DFT results

Q: What does HSE12s give for Cu(In)⁰ in intermetallic GdCu4In in F-43m (24-atom supercell) (remark: doubtful)?
A: The maximum local spin moment is 6.941 μ_B.

Q: What does r2SCAN+rVV10 give for MnAs2F12 in P-1?
A: The maximum local spin moment is 4.445 μ_B.

In experiments on Sr2MnWO6 (P21/c), the ordered moment is 4.54 μB (for Mn, 2.4 K, neutron powder diffraction).
Q: What does GAM give for Sr2MnWO6 in P21/c (remark: not the ground state)?
A: The maximum local spin moment is 4.500 μ_B.

Experimentally, GeCu2O4 (I41/amd) has an ordered moment of 0.89 μB (for Cu, roughly, at 2 K, by neutron diffraction, on a powder).
Q: What does PBEsol+SOC give for GeCu2O4 in Fddd?
A: The maximum local spin moment is 0.541 μ_B and the maximum absolute local orbital moment is 0.033 μ_B.

Task: estimate the HSE06 result for the (110) surface of Cs2TlMnCl6 in Fm-3m (7.5 Å film).
Answer: maximum local spin moment 3.847 μ_B

Task: estimate the r2SCAN result for the (110) surface of Mn2Ga3 in P4/m (8.5 Å film).
Answer: maximum local spin moment 4.155 μ_B

Task: estimate the HSE06 result for a (11-20) film of Rb2K2BeAs2 (about 8 Å thick (on the ordered crystal's own axes), with Fe for the outermost Be).
Answer: maximum local spin moment 3.422 μ_B

Task: estimate the r2SCAN0 result for Mo(Cu) in delafossite CuGaO2 (14.3% Mo substitution) (remark: doubtful: the result may have an error that comes from the set-up or the analysis).
Answer: maximum local spin moment 2.519 μ_B

Task: estimate the PBEsol result for francium manganese chloride (Fr2MnCl4) in I4/mmm.
Answer: maximum local spin moment 4.353 μ_B

Task: estimate the HLE16 result for a sheet of PbMnBr4 in P2/m (2 layers).
Answer: maximum local spin moment 4.652 μ_B

Q: What does HSEsol give for a (10-10) slab of tungsten titanium oxide (WTi2O6) in P-31m (12.9-Å-thick slab)?
A: The maximum local spin moment is 0.690 μ_B.

Q: What does HSE06 give for LiScTiRuO6 in P21?
A: The maximum local spin moment is 1.565 μ_B.

Q: What does PBEsol give for H(i)⁰ in rubidium lithium selenide (RbLiSe) in P4/nmm (24-atom supercell) (remark: doubtful)?
A: The maximum local spin moment is 0.230 μ_B.

Q: What does r2SCAN give for Bi(Zn) (site 2 of 3) in zinc molybdenum oxide (Zn3Mo2O9) in P21/m (1 out of 6) (remark: doubtful: differences from other cells or methods may come from unequal k-meshes, smearings or other settings)?
A: The maximum local spin moment is 0.174 μ_B.

Q: What does HSE06 give for Cu4Co2SiGeO10 in Cm (remark: doubtful)?
A: The maximum local spin moment is 2.710 μ_B.

Task: estimate the r2SCAN result for a (10-11) slab of strontium manganese fluoride (SrMn2F6) in P-31m (14.0-Å-thick slab) (remark: doubtful: the result may have an error that comes from the set-up or the analysis).
Answer: maximum local spin moment 4.430 μ_B

Task: estimate the r2SCAN result for Ga substituting for Mg (site 2 of 2) in beta-MgMoO4 in C2/m (25% Ga) (remark: doubtful: differences from other cells or methods may come from unequal k-meshes, smearings or other settings).
Answer: maximum local spin moment 0.173 μ_B

Q: What does r2SCAN give for Ta substituting for Lu in zircon-type LuVO4 in I41/amd (1 in 6) (remark: doubtful)?
A: The maximum local spin moment is 0.648 μ_B.

Q: What does r2SCAN+rVV10 give for a (11-20) slab of barium vanadium fluoride (BaVF6) in R-3m (7.4-Å-thick slab)?
A: The maximum local spin moment is 0.819 μ_B.

Task: estimate the HSEsol result for the (010) surface of NiV2O6 in Amm2 (8.0 Å film).
Answer: maximum local spin moment 1.724 μ_B

Task: estimate the r2SCAN result for a (11-20) slab of CrMoCN in P-3m1 (6.9-Å-thick slab) (remark: doubtful: differences from other cells or methods may come from unequal k-meshes, smearings or other settings).
Answer: maximum local spin moment 1.986 μ_B

Q: What does PBEsol+SOC give for thortveitite-type Mn2As2O7 (remark: not the ground state)?
A: The maximum local spin moment is 4.494 μ_B and the maximum absolute local orbital moment is 0.000 μ_B.

Task: estimate the PBEsol result for ZnIn2MnO6 in R3.
Answer: maximum local spin moment 2.535 μ_B

Task: estimate the HISS result for the (001) surface of VOF in Pnma (10.3 Å film).
Answer: maximum local spin moment 1.722 μ_B